Benchmark for LiVO2(IO3)2 (P21/c)

Volume
- calculated, r²SCAN: 13.04 Å³/atom
- measured: 13.16 Å³/atom (290 K, diffraction)